| Crystal | Symmetry | Case | experimental value | Theory | Remark | Result |
|---|---|---|---|---|---|---|
| TiMoFe | Imma | - | - | SevenNet-0 (machine-learned potential) | - | modulus of rigidity (Hill average) 47.47 GPa; E_VRH 130.7 GPa; isotropic Poisson ratio (VRH) 0.377; longitudinal wave velocity of the polycrystalline aggregate 5.632 km/s; polycrystalline transverse sound velocity 2.505 km/s; θD from the mean sound velocity 344.2 K |
| CsBe2I5 | C2 | - | - | GAM | - | modulus of rigidity (Hill average) 5.06 GPa; E_VRH 12.90 GPa; isotropic Poisson ratio (VRH) 0.275; longitudinal wave velocity of the polycrystalline aggregate 2.043 km/s; polycrystalline transverse sound velocity 1.137 km/s |
| Cs2InBiI6 | R3 | - | - | PET-MAD-S 1.6 (machine-learned potential) | doubtful; without LO-TO splitting | highest phonon wavenumber at q = 0 (without LO–TO splitting) 114 cm⁻¹ |
| ZrMoSn2S8 | C2/m | -2.4% uniaxial strain along [100] | - | r2SCAN | - | d_max from Mo to its first coordination shell 2.432 angstrom; mean strain normal to the load axis 0.640 % |
| Hf2Sn3Te10 | C2/m | - | - | LDA | - | electronic density of states near the Fermi level (within about 0.4 eV) 0.490 states/eV per atom |
| CF5NS2 | P-1 | - | - | GAM | - | computed smallest direct gap 3.506 eV |
| ordered CdS0.5Te0.5 | R3m | - | - | PET-OMAD-S (machine-learned potential) | - | softest optical mode frequency at q = 0 (negative if unstable) 29.25 cm⁻¹ |
| SrAuSe2 | C2/m | - | - | r²SCAN-L | doubtful: the cells may differ in a second way, such as a distortion that only some of them made, so their differences needn't come from the stated change | ΔEf -0.90 eV/atom |
| CrAu2 | Pnma | - | - | r2SCAN | - | electronic density of states near the Fermi level (within about 0.4 eV) 0.490 states/eV per atom; largest single-site spin moment (m_max) 3.798 Bohr magnetons |
| Na2ScBiSe2S2 | P2/m | - | - | HSE06 | - | computed VBM–CBM gap 2.43 eV |
| CsK2Au3C6 | C2/m | - | - | PBEsol | - | directional harmonic mean hole mass ⟨1/mh*⟩⁻¹ 0.743 mₑ |
| CuS2O7 | P-1 | - | - | PBEsol | doubtful | net magnetization 0.10 μ_B/atom |
| RbCrTeO6 | P312 | at 5 GPa | - | r2SCAN | - | electron effective mass m* 3.68 mₑ |
| FeBi6O12 | R-3 | - | - | CHGNet 0.3.0 (machine-learned potential) | - | elastic constant C44 23.88 GPa; isotropic Poisson ratio (VRH) 0.184; longitudinal wave velocity of the polycrystalline aggregate 2.641 km/s; polycrystalline transverse sound velocity 1.644 km/s; θD from the mean sound velocity 218.9 K |
| alpha-cristobalite GeO2 | P41212 | +1.2% [100]/[001] shear strain | unstrained GeO2 (rutile, P42/mnm): band gap 4.68 eV | DD-PBE0 | - | computed smallest direct gap 7.500 eV |
| CoPt | P-3m1 | biaxial ε∥ = +0.5%, (0001) plane | - | PBEsol | - | strain along the (0001) plane normal -0.388 % |
| orthorhombic-I HfO2 | - | +4.5% [001]/[010] shear strain | unstrained HfO2 (monoclinic, P21/c): smallest direct gap 5.61 eV (powder, 300 K, diffuse reflectance) | PBEsol | - | computed smallest direct gap 4.431 eV |
| Ca2Zn4AlSn3 | C222 | - | - | SG4 | - | average volume per atom 21.6 Å³ per atom |
| SnTiTe4 | P2/m | - | - | rev-vdW-DF2 | - | ΔEf -0.38 eV/atom |
| LiScZr2O6 | R3 | - | - | N12-SX | - | average volume per atom 11.9 Å³ per atom |
| Mo10Si6C | P-31m | - | - | PET-MAD-S 1.6 (machine-learned potential) | - | ΔEf -0.35 eV/atom |
| L12 Mn3Ge | Pm-3m | +1.6% biaxial strain in the (111) plane | - | PET-OMat-S (machine-learned potential) | - | strain energy 6.971 meV atom⁻¹; average in-plane normal stress (+ tensile, − compressive) 5.595 GPa |
| GeTiO3 | Pm-3m | - | - | TM | - | electron effective mass m* 0.28 mₑ |
| CO2 | C2/m | - | - | ωB97X | - | computed VBM–CBM gap 13.77 eV |
| Ca2Cu3Ga | R-3m | - | - | r2SCAN | - | elastic constant C33 114.8 GPa; elastic constant C44 24.59 GPa; isotropic Poisson ratio (VRH) 0.303; longitudinal wave velocity of the polycrystalline aggregate 4.573 km/s; polycrystalline transverse sound velocity 2.429 km/s; θD from the mean sound velocity 309.9 K |
| Ir4Cu3Al | I4/mmm | - | - | PBEsol | - | softest optical mode frequency at q = 0 (negative if unstable) 71.77 cm⁻¹ |
| Zn6NSbBi2 | Fm-3m | - | - | LDA | doubtful | electronic density of states near the Fermi level (within about 0.2 eV) 0.476 states/eV per atom |
| V3Sb2 | R-3m | - | - | r2SCAN | - | electronic density of states near the Fermi level (within about 0.2 eV) 0.796 states/eV per atom |
| InAl2P3 | C2/m | at 0.5 GPa | - | r2SCAN | doubtful | directional harmonic mean hole mass ⟨1/mh*⟩⁻¹ 0.363 mₑ |
| Cd3Al2Se6 | R3 | - | - | AM05 | doubtful: it includes the strain energy of another functional's geometry | ΔEf -0.68 eV/atom |
| Ni7Ag | Fmm2 | - | - | EAM (force field) | - | incompressibility 137 GPa |
| Sr2Ag2PSb | P-6m2 | - | - | HSE06 | doubtful | computed smallest direct gap 0.230 eV |